Calculated properties

A freestanding sheet of Bi₂Se₂Te (#160) (1L nanosheet) was studied in evGW0@PBEsol, where its computed band gap equals 1.55 eV. As measured, bulk Bi2Se2Te (alloy, R-3m) has a band gap of 0.25 eV (ARPES at 10-80 K).

Within HSEsol, the (100) surface of LiAgMoO4 (I-4) (5.0 Å film) is found to have an ionization potential of 7.98 eV.

Within hybrid DFT (HSE06), a neutral Sb vacancy (5-fold site) in BaAg3Sb2 (P-1) (24-atom cell) is found to have a density of states within about 0.4 eV of the Fermi level of 0.197 states/eV per atom.

Within DFT (r2SCAN), Y₃Pd₂Cd₄ (#12) is found to have a density of states within about 0.4 eV of the Fermi level of 0.451 states/eV per atom.